DFT results

Within r²SCAN-L, Pt₂AuCu (P4mm) is found to have a formation enthalpy of -0.05 eV/atom.
Within PET-OMat-S (machine-learned potential), TlBiTe₂ (thallium bismuth telluride) (R3m) is found to have a volume per atom of 36.8 Å³/atom.
Ru2CuAl3 (Cmmm) was studied in PBEsol, where its volume per atom equals 13.0 Å³/atom.
Within vdW-DF, Lu₂Sn₂O₇ (lutetium stannate) (C2/m) is found to have an average electron effective mass of 0.38 m_e.
BeAg₂SnTe₄ (I4̄2m) was studied in PBEsol, where its volume per atom equals 29.4 Å³/atom.
WAs₂ (tungsten diarsenide) (C2/m) (uniaxially strained by +3% along [010], zero transverse strain) was studied in r²SCAN, where its lowest Γ-point phonon frequency excluding acoustic modes (imaginary reported as negative) equals 117.6 1/cm.
Within r²SCAN+rVV10, YPdP (P6₃/mmc) (+3% (0001) biaxial strain, out-of-plane dimension fixed) is found to have an E_strain of 32.70 meV atom⁻¹ and an average in-plane stress (tensile positive) of 8.907 GPa.
Within GFN1-xTB (tight binding), 3R-tungsten disulfide (R3m) (applied [112̄0]–[11̄00] shear of +2.4%) (remark: without LO-TO splitting) is found to have a highest optical phonon frequency at Γ of 445 1/cm. Measurements on unstrained WS2 (P63/mmc) find a highest zone-centre phonon of 438.3 cm⁻¹ (powder, 300 K, infrared reflectance).